Computed values

DFT-LDA run on CdWS4 in I41/a (remark: doubtful: it relaxed to a cell whose proportions differ from the given one's by over 8%) finished: volume = 24 Å³/atom
rev-vdW-DF2 run on GaMo₂C MAX phase in P6₃/mmc finished: volume = 13 Å³/atom
r2SCAN+SOC run on tetragonal NbSiSb in P4/nmm finished: volume = 18 Å³/atom
PBEsol+U run on rhombohedral CuBa₂O₂I in R3̄m finished: volume = 27 Å³/atom; vs measured: CuBa2O2I (P21/m): volume = 28.10 Å³/atom (diffraction)
DFT-LDA run on orthorhombic SnLi₂O₃ in Cmmm, uniaxial [100] strain of +1.2% finished: volume = 10 Å³/atom
SCAN run on tetragonal Cu₂PtZr in P4/mmm finished: volume = 15 Å³/atom
HSE run on YScAu4 in C2/m finished: volume = 20 Å³/atom
mBEEF run on cubic HgCu₂Zr in Fm3̄m finished: volume = 16 Å³/atom
r²SCAN run on β-Ge₃N₄ in P6₃/m finished: volume = 12 Å³/atom
MS-B86bl run on w-BAs finished: volume = 14 Å³/atom; vs measured: BAs (F-43m): volume = 13.63 Å³/atom (diffraction)
r2SCAN+rVV10 run on rhombohedral InZn₃ScO₆ in R3m, external pressure of 2 GPa finished: volume = 12 Å³/atom
r2SCAN+rVV10 run on cubic GaAgYCa in F4̄3m finished: volume = 23 Å³/atom
r²SCAN run on tetragonal NiZr₂Y in P4mm finished: volume = 22 Å³/atom
OFR2 run on GePb2Si2C4Sn in P1, -1% uniaxial strain along [001] finished: volume = 16 Å³/atom
HSE run on orthorhombic Cu₂GeS₂Te in Imm2, uniaxial [010] strain of +2% finished: volume = 21 Å³/atom
GGA-PBEsol run on SrAg2O2 in P-3m1 finished: volume = 15 Å³/atom
HSE run on Ba2AuIn3 in Cm, +3% biaxial strain in the (001) plane finished: volume = 32 Å³/atom
mBEEF run on orthorhombic RuNbO₄ in Cmmm finished: volume = 11 Å³/atom
HSE run on Cu3InSnSe2 in R-3m finished: volume = 20 Å³/atom
r2SCAN0+SOC run on rhombohedral Ga₅In₂Sb₇ in R3m finished: volume = 30 Å³/atom
vdW-DF3-opt2 run on orthorhombic ZnAuCsTe₂ in Cmme finished: volume = 34 Å³/atom
Stillinger-Weber (force field) run on cubic CdTe finished: volume = 34 Å³/atom; vs measured: volume = 34.01 Å³/atom (diffraction)
MACE-MPA-0+D3(BJ) (machine-learned potential) run on tetragonal Ga₂GeSe in I4̄2d, external pressure of 6 GPa finished: volume = 22 Å³/atom
r²SCAN run on orthorhombic AlZnZr₂ in Pmmm finished: volume = 19 Å³/atom
GGA-PBEsol run on monoclinic CsHSe in P2₁/m finished: volume = 32 Å³/atom
OFR2 run on trigonal Al₃Cu₄Rh in P3m1 finished: volume = 13 Å³/atom
r²SCAN run on rhombohedral Zn₄CdSeTe₄ in R3m, (101̄0) in-plane biaxial strain of -1.2% finished: volume = 28 Å³/atom
r²SCAN run on orthorhombic TiWHf₂Si₄ in Pmm2 finished: volume = 16 Å³/atom
mBEEF run on tetragonal TiTaSi in I4/mmm finished: volume = 15 Å³/atom
MACE-MPA-0 (machine-learned potential) run on tetragonal AuIr₂Ca₃ in P4/mmm finished: volume = 21 Å³/atom
r²SCAN run on Cu2ZnIn2S5 in Cm finished: volume = 21 Å³/atom
SevenNet-l3i5 (machine-learned potential) run on rhombohedral BaTiO3 in R3m, +2.25% uniaxial strain along [11-20] finished: volume = 14 Å³/atom; vs measured: unstrained BaTiO3 (R3m): volume = 12.83 Å³/atom (diffraction)